GdPt2 (Fd-3m): theory against experiment

Volume. Experiment gives 18.54 Å³/atom (diffraction). Calculations give 19.52 Å³/atom with revPBE, 18.85 Å³/atom with r2SCAN meta-GGA, 18.86 Å³/atom with PBE0, 18.54 Å³/atom with PBE+D3, 18.53 Å³/atom with vdW-DF-cx, 18.83 Å³/atom with optB86b-vdW, 19.21 Å³/atom with GGA-PBE, 17.99 Å³/atom with DFT-LDA, 19.21 Å³/atom with PET-OMat-S (machine-learned potential), 19.21 Å³/atom with PET-OMat (a learned potential that was trained on PBE), at its own relaxed structure and not DFT's, 18.65 Å³/atom with r²SCAN0, 19.19 Å³/atom with MACE-MPA-0 (a learned potential that was trained on PBE), at its own relaxed structure and not DFT's, 19.64 Å³/atom with RPBE and 18.83 Å³/atom with HSE06 hybrid DFT.